SrAu₁₁Ga (C2/m) | r²SCAN | net moment: 0.0 μB/atom
Tl₉HoTe₆ (I4/m) | r2SCAN+rVV10 | energy of formation: -0.6 eV/atom
Ba₂NiSn₆ (P3̄m1), (101̄0) slab | RPBE | adsorption energy of N by RPBE: 1.04 eV
Ba₃Bi₂RuO₉ (P3̄c1) | r²SCAN | largest atomic moment: 1.63 μB | magnetisation: 0.00 T | size of the spin polarisation at Fermi level: 0.00 % | lead of parallel spins over the best other order: -10 meV per magnetic atom
Pb4SBr6 (Cm) | r2SCAN+rVV10 | theoretical band gap: 2.5 eV
zinc-blende MgSe (F-43m) | r2SCAN+rVV10 | depth of the self-trapped hole's level: 0.68 eV | hole self-trapping energy: 0.11 eV
ScAl₃N₄ (Amm2) | r2SCAN+rVV10 | bulk modulus: 190 GPa
Hg₂SnSe₄ (I4̄) | r2SCAN+rVV10 | energy of formation: -0.3 eV/atom
Sr₁₆Al₂₄O₄₈Se₃Cl (F4̄3m) | r²SCAN | volume: 18 Å³/atom
Zr₂Ta₃Ge₄ (P2₁/c) | r²SCAN | volume: 17 Å³/atom
RbCu4Se3 (P4/mmm), (001) surface | r²SCAN | surface energy: 0.3 J/m2
CuNbO₃ (C2/m) | r2SCAN+rVV10 | energy of formation: -2.2 eV/atom
CrPt₂ (I4/mmm) | OFR2 | density: 17.26 g/cm³ | states at Fermi level: 0.59 per eV per atom
Y₂Mo₄O₁₅ (P2₁/c), pH: 7 | a Pourbaix diagram (r2SCAN, with tabulated energies of ions and oxides) | driving force to decompose in water at pH 7 and 1.23 V: 0.03 eV per atom | share of its atoms other than O and H that dissolve or leave as gas at pH 7 and 1.23 V: 100 % | volume of the solids with oxygen that it turns into at pH 7 and 1.23 V, over its own: 0.0
Pd₃Cd (I4/mmm), neutral missing Pd atom (v_Pd) | r2SCAN with the RPA's correction | energy of a vacancy of Pd with the RPA's correction: 1.31 eV
yttrium sesquioxide (Y₂O₃) (R3̄c) | r²SCAN | shear modulus: 67 GPa | Young's modulus: 174 GPa; vs lab value: Y2O3 (Ia-3): shear modulus 65.9 GPa (ceramic, dynamic elastic sphere resonance), Young's modulus 176 GPa (ceramic)